| formula | space group | system | functional | calculated minimum direct energy gap [eV] | expt. |
|---|---|---|---|---|---|
| Zn₂SO₄ | P2/c, #13 | - | DFT (LDA) | 3.186 | - |
| La₂RuTiO₆ | Fm3̄m, #225 | at 10 GPa | PBE0 | 2.851 | - |
| B1 CaS | - | +4.5% shear deformation between [110] and [001] | GW (G₀W₀@PBE) | 4.937 | unstrained CaS (NaCl type, Fm-3m): smallest direct gap 5.34 eV (single crystal, 2 K, direct gap at X point) |
| YInN₂ | C2/m, #12 | uniaxially strained by +2% along [100] | HSE06@PBE | 1.327 | - |
| CdZnSn2O6 | R3 | - | HSE06@PBE | 3.019 | - |
| SnSiO4 | P2 | - | LAK | 2.917 | - |
| antifluorite Cu₂S | - | - | HSEsol | 0.335 | Cu2S (γ): smallest direct gap 1.7 eV (film, 300 K, transmission and reflection) |
| AlNbO₄ | Pbcn, #60 | ε_biax = +2.4% in the (001) plane | r2SCAN+D3(BJ)-ATM | 3.288 | - |
| BaSrTi₂O₆ | P4/mmm, #123 | - | PBE0 | 4.154 | BaSrTi2O6 (alloy, Pm-3m): smallest direct gap 3.96 eV (film, optical transmittance) |
| ordered Mg₀.₇₅Zn₀.₂₅O | R3̄m, #166 | at 3 GPa | DFT-PBEsol | 3.408 | - |
| GaAlSb2 | P3m1 | - | HSE06@PBE | 0.929 | - |
| Hf₂SnGeO₈ | Immm, #71 | at 2.5 GPa | HSE06@PBE | 3.889 | - |